{"compound": "nitratine (sodium nitrate)", "system": "-0.75% equibiaxial strain in (0001)", "method": "PBEsol", "strain energy per atom [meV per atom]": 0.417, "average of the two in-plane principal stresses (tension taken as positive) [GPa]": -0.486}
{"compound": "TiO₂ (titania)", "space_group": "P6₂22", "system": "pressurized to 6 GPa", "method": "CHGNet 0.3.0+D3(BJ) (machine-learned potential)", "cell volume per atom [Å³/atom]": 18, "measured": "TiO2 (P42/mnm) at ambient pressure: volume 10.39 Å³/atom (diffraction)"}
{"compound": "Co₃Al₂GeO₈", "space_group": "Imm2", "system": "[100] axis strained uniaxially by -0.75%", "method": "PBEsol", "max. atomic spin moment ms [μ_B]": 2.201, "strain energy per atom [meV per atom]": 0.304, "applied uniaxial stress (σ > 0 for tension) [GPa]": -1.503}
{"compound": "Ge₂CO₆", "space_group": "C222", "method": "PBEsol", "remark": "doubtful: it includes the strain energy of another functional's geometry", "formation energy per atom [eV atom⁻¹]": -1.3}
{"compound": "LaYAl₂O₆", "space_group": "Imm2", "method": "PBEsol", "electron effective mass m* [m₀]": 0.79}
{"compound": "Mg₅Zn₃Se₈", "space_group": "R3m", "method": "PBE", "formation energy per atom [eV atom⁻¹]": -0.9}
{"compound": "ScSbSe2Te", "space_group": "R3m", "method": "LDA", "bulk modulus B [GPa]": 46}
{"compound": "VW4Si10", "space_group": "I4/mmm", "system": "at 4 GPa", "method": "PBE", "density of states within about 0.4 eV of the Fermi energy [states/eV per atom]": 0.208}
{"compound": "SbB₂N₃", "space_group": "P3m1", "method": "rev-vdW-DF2", "ρ [g/cc]": 4.617, "average nearest-neighbor distance [angstrom]": 1.769, "cell length a [angstrom]": 2.736, "lattice parameter c [angstrom]": 20.57, "average first-shell bond length around the Sb site [angstrom]": 2.201}
{"compound": "WN (tungsten mononitride)", "space_group": "P6̄m2", "system": "at the lattice parameters of NbN", "method": "PBEsol", "average nearest-neighbor distance [angstrom]": 2.215, "⟨dNN⟩ (W site, 6-fold coordination) [angstrom]": 2.215}
{"compound": "EuZn2Ge2", "space_group": "P4/nmm", "system": "+1.5% biaxial strain in the (110) plane", "method": "PBEsol", "total magnetic moment per atom [μB per atom]": 1.4, "measured": "unstrained EuZn2Ge2 (I4/mmm): saturation moment per atom 1.32 μB (powder, in a saturating field, 2 K, magnetization at 5.5 T)"}
{"compound": "Ba₃ZrTi₂O₉", "space_group": "P4mm", "system": "+1.5% equibiaxial strain in (001)", "method": "rigid-ion Morse (force field)", "cell volume per atom [Å³/atom]": 14}